DFT results

Task: estimate the HSE06 result for a tellurium-on-phosphorus substitution (TeP) (site 1 of 3) in Ga4P3As (Cc, No. 9) (substitution level 1/12) (remark: doubtful: differences from other cells or methods may come from unequal k-meshes, smearings or other settings).
Answer: calculated largest spacing between adjacent energy levels near the Fermi level 1.577 eV
Experimentally, GaP0.75As0.25 (alloy, F-43m) has a band gap of 2.12 eV (300 K, indirect, single-crystal epitaxial film, optical measurement).

Task: estimate the BLYP result for antifluorite dimagnesium germanide.
Answer: calculated largest spacing between adjacent energy levels near the Fermi level 0.618 eV and calculated HOMO-LUMO gap 0.618 eV
In the lab, Mg2Ge (Fm-3m) shows a band gap of 0.55 eV (polycrystal, thermal gap, extrapolated to 0 K).

Q: What does PBE0 give for Ta substituting for Ge in orthorhombic MgGeN2 (Pna21) (1 in 8) (remark: doubtful: the moment doesn't fit the electron count, so bands are partly filled on this k-mesh)?
A: The calculated largest spacing between adjacent energy levels near the Fermi level is 3.773 eV, the calculated HOMO-LUMO gap is 0.000 eV, the total spin moment ms of the cell is 0.750 Bohr magnetons and the largest atomic spin magnetic moment is 0.518 Bohr magnetons.
In the lab, MgGeN2 (Pna21) shows a band gap of 4.28 eV (film, optical transmittance).

Q: What does HISS give for a selenium-on-indium substitution (SeIn) in CuAu-ordered copper indium disulfide (P-4m2, No. 115) (substitution level 1/8)?
A: The calculated largest spacing between adjacent energy levels near the Fermi level is 0.990 eV, the calculated HOMO-LUMO gap is 0.594 eV, the total spin moment ms of the cell is 1 Bohr magnetons and the largest atomic spin magnetic moment is 0.348 Bohr magnetons.
In the lab, undoped CuInS2 (chalcopyrite) shows a band gap of 1.5 eV (direct, rounded value).